Ti2W4CN5 in P3m1 by r2SCAN => unit-cell parameter a 2.878 Å, unit-cell edge length c 16.88 Å, mass density 12.52 g cm⁻³, average nearest-neighbour interatomic distance 2.157 Å
BeInAlTeSe3 in P1, at 1.5 GPa by r2SCAN => unit-cell parameter a 5.673 Å, cell length b 5.704 Å, unit-cell edge length c 6.673 Å, mass density 4.859 g cm⁻³, average nearest-neighbour interatomic distance 2.345 Å, shortest Se–X distance (X in the first shell) 2.241 Å
ZrSe2Cl2 in C2/m by r2SCAN+D3(BJ) => unit-cell parameter a 6.473 Å, cell length b 12.22 Å, unit-cell edge length c 6.793 Å, mass density 4.273 g cm⁻³, average nearest-neighbour interatomic distance 2.462 Å, lattice parameter β (conventional cell) 112.2 degrees
cadmium thiogallate (CdGa2S4) by PBEsol => unit-cell parameter a 5.517 Å, unit-cell edge length c 10.18 Å, mass density 4.073 g cm⁻³, average nearest-neighbour interatomic distance 2.319 Å; vs observed: a = 5.577, c = 10.08 Å (defect chalcopyrite, 298 K), density = 4.03 g/cm³ (defect chalcopyrite)
Sr2Sb in I4/mmm by r2SCAN => unit-cell parameter a 5.056 Å, unit-cell edge length c 17.78 Å, mass density 4.340 g cm⁻³, average nearest-neighbour interatomic distance 3.383 Å, mean bond length at the Sb site for 9-fold coordination 3.544 Å; vs observed: a = 5.002, c = 17.405 Å (diffraction)
Rb2CaThO4 in P2/m by r2SCAN => unit-cell parameter a 6.174 Å, cell length b 3.662 Å, unit-cell edge length c 6.846 Å, mass density 5.707 g cm⁻³, average nearest-neighbour interatomic distance 2.487 Å, lattice parameter β (conventional cell) 107.6 degrees
NO2 in Im-3, at 3 GPa by HSE06+D3 => unit-cell parameter a 7.394 Å, mass density 2.268 g cm⁻³, average nearest-neighbour interatomic distance 1.186 Å, shortest O–X distance (X in the first shell) 1.186 Å, maximum first-shell bond length around oxygen 1.186 Å, ΔV/V -15.89 %; vs observed: NO2 (solid, Im-3) at ambient pressure: density = 1.979 g/cm³ (78 K); NO2 (Im-3) at ambient pressure: a = 7.753 Å (100 K, diffraction)
WZnAl2 in I-4m2, -1% biaxial strain in the (001) plane by r2SCAN => unit-cell parameter a 3.666 Å, unit-cell edge length c 8.496 Å, mass density 8.819 g cm⁻³, average nearest-neighbour interatomic distance 2.592 Å, shortest W–X distance (X in the first shell) 2.592 Å, maximum first-shell bond length around tungsten 2.806 Å